rev-vdW-DF2 predicts that As1 Cl1 Ga1 In1 in #156 has a density of states within about 0.2 eV of the Fermi level of 0.261 states/eV per atom.
DFT-PBE predicts that Co1 Ge1 Ni1 Si1 in #4 ((001) biaxial strain, ε = +1.6%) has a density of states within about 0.2 eV of the Fermi level of 0.504 states/eV per atom, an energy relative to the unstrained cell of 4.171 meV/atom and a mean in-plane stress, positive in tension of 3.389 GPa.
DFT-r2SCAN gives PdRu3Ge2Si2 in Pm a density of states within about 0.2 eV of the Fermi level of 0.402 states/eV per atom.
DFT-r2SCAN gives C1 Hf4 N3 in #65 ((001) biaxial strain, ε = -0.5%) a density of states within about 0.2 eV of the Fermi level of 0.259 states/eV per atom.
LAK gives Ga1 Na1 Se2 in #187 a density of states within about 0.2 eV of the Fermi level of 0.533 states/eV per atom.
DFT-PBEsol predicts that O4 Ti1 V1 in #65 ((100) biaxial strain, ε = +1.6%) has a density of states within about 0.2 eV of the Fermi level of 0.495 states/eV per atom, a spin polarisation near the Fermi level of 98.89 %, a largest spin moment on one atom of 0.749 μB, an energy relative to the unstrained cell of 9.092 meV/atom and a mean in-plane stress, positive in tension of 8.860 GPa.
PBE+D3(BJ) predicts that ZrBr₃ (zirconium tribromide) in #193 (remark: doubtful) has a density of states within about 0.2 eV of the Fermi level of 0.399 states/eV per atom.
DFT-PBE gives Ba1 O2 S1 Sn1 in #123 (at a pressure of 3 GPa) (remark: doubtful) a density of states within about 0.2 eV of the Fermi level of 0.078 states/eV per atom.
In the lab, Fe1 Ni3 (Pm-3m) at ambient pressure shows an ordered moment of 2.97 μB (for Fe, neutron diffraction). WC gives Fe1 Ni3 in #166 (at a pressure of 6 GPa) a density of states within about 0.2 eV of the Fermi level of 1.147 states/eV per atom, a mean Fermi velocity of 2.809 10⁵ m/s, a spin polarisation near the Fermi level of -65.51 % and a largest spin moment on one atom of 2.421 μB.
rSCAN predicts that Hf1 N3 Nb1 Zr1 in #107 (remark: doubtful: the average over energy may be far from the value at the Fermi level itself, and can even change the other way) has a density of states within about 0.2 eV of the Fermi level of 0.311 states/eV per atom.
DFT-r2SCAN predicts that N4 Nb1 Ta1 Zr2 in #25 ((001)-plane biaxial strain: +2%, cell clamped out of plane) has a density of states within about 0.2 eV of the Fermi level of 0.323 states/eV per atom, an energy relative to the unstrained cell of 19.23 meV/atom and a mean in-plane stress, positive in tension of 13.30 GPa.
DFT-PBEsol gives cubic lanthanum dihydride a density of states within about 0.2 eV of the Fermi level of 0.315 states/eV per atom and a mean Fermi velocity of 5.123 10⁵ m/s.
DFT-r2SCAN predicts that hexagonal close-packed ruthenium ((101̄0) biaxial strain, ε = +0.75%) has a density of states within about 0.2 eV of the Fermi level of 0.802 states/eV per atom, a mean Fermi velocity of 6.582 10⁵ m/s, an energy relative to the unstrained cell of 3.271 meV/atom and a mean in-plane stress, positive in tension of 5.224 GPa.
DFT-PBEsol predicts that C2 Ge1 Si1 in #25 has a density of states within about 0.2 eV of the Fermi level of 0.261 states/eV per atom and a mean Fermi velocity of 7.632 10⁵ m/s.
DFT (LDA) gives Co1 Fe1 Ni2 in #8 ((001)-plane biaxial strain: +3%, cell clamped out of plane) a density of states within about 0.2 eV of the Fermi level of 1.058 states/eV per atom, a mean Fermi velocity of 2.532 10⁵ m/s, a spin polarisation near the Fermi level of -64.92 %, a largest spin moment on one atom of 2.472 μB, an energy relative to the unstrained cell of 30.01 meV/atom and a mean in-plane stress, positive in tension of 14.70 GPa.
DFT-PBE predicts that Au1 Ge2 Sb1 Te5 in #156 has a density of states within about 0.2 eV of the Fermi level of 0.661 states/eV per atom.